DFT results

hybrid DFT (HSE06) predicts that Sr2BC3O5N3 (R3) (remark: without LO-TO splitting) has a highest zone-center phonon frequency of 1610 cm-1.
hybrid DFT (HSE06) gives TeO2 (Fdd2, No. 43) (remark: without LO-TO splitting) a highest zone-center phonon frequency of 803 cm-1. Measurements on TeO2 (P41212) find a highest zone-centre phonon of 786 cm⁻¹ (at 85 K, by Raman scattering, on a single crystal).
HSEsol predicts that Li2Ti3Pd2AuIn3 (Imm2, No. 44) (remark: without LO-TO splitting) has a highest zone-center phonon frequency of 418 cm-1.
DFT (r2SCAN) gives RbTe2O6 (C2/m) (remark: without LO-TO splitting) a highest zone-center phonon frequency of 819 cm-1.
DFT (r2SCAN) predicts that Zn4Si10O23F2 (C2, No. 5) (remark: without LO-TO splitting) has a highest zone-center phonon frequency of 1237 cm-1.
DFT (r2SCAN) predicts that AlN (I-43d, No. 220) (remark: without LO-TO splitting) has a highest zone-center phonon frequency of 741 cm-1. Experimentally, AlN (F-43m) has a highest zone-centre phonon of 646 cm⁻¹ (film, infrared spectroscopic ellipsometry).
hybrid DFT (HSE06) gives LaTa3O6 (P63/mcm) (remark: without LO-TO splitting) a highest zone-center phonon frequency of 696 cm-1.
DFT (r2SCAN) gives Cu3Al13O26H10 (R-3m, No. 166) (remark: without LO-TO splitting) a highest zone-center phonon frequency of 2069 cm-1.